At the r²SCAN+rVV10 level, monoclinic BaBiSe3 (#12) shows a hole mass (along b) of 0.18 m_e, a hole mass (at 9° from c) of 1.0 m_e and a hole mass (at 9° from the normal to the bc plane) of 1.3 m_e.
According to r²SCAN, orthorhombic Tm2FeC4 (#72) has a mean Bader basin volume (Tm) of 13.4 Å³, a mean Bader basin volume (Fe) of 11.0 Å³ and a mean Bader basin volume (C) of 12.0 Å³.
According to r²SCAN, monoclinic Ca3Co2Ge4 (#12) has a states at the Fermi level per eV per atom of its element (Ca 3d) of 0.28, a states at the Fermi level per eV per atom of its element (Co 3d) of 0.88, a states at the Fermi level per eV per atom of its element (Ge 4s) of 0.031 and a states at the Fermi level per eV per atom of its element (Ge 4p) of 0.30.
At the r²SCAN+rVV10 level, orthorhombic IBr (#63) shows a volume of 36.5 Å³ per atom.
At the r²SCAN level, LiErO2 (I41/amd) shows an electron density of states mass of 0.47 m_e, an effective density of conduction states at 300 K of 8.1e+18 per cm³, a distance to the next conduction band of 0.43 eV, a hole mass of 0.90 m_e, a hole density of states mass of 6.9 m_e and an effective density of valence states at 300 K of 4.5e+20 per cm³.
According to r²SCAN, La2Ir4CuGe3 (P-4m2) has a mean interband ε2 from 800 to 2500 nm of 30.
According to r²SCAN+U, tetragonal Ba10NiTi8NbO30 (#139) has a density of 6.12 g/cm³.
According to r²SCAN+rVV10, monoclinic PbU2Se5 (#14) has a volume of 25.9 Å³ per atom. Measurements on PbU2Se5 (P21/c) find a volume of 25.70 Å³/atom (diffraction).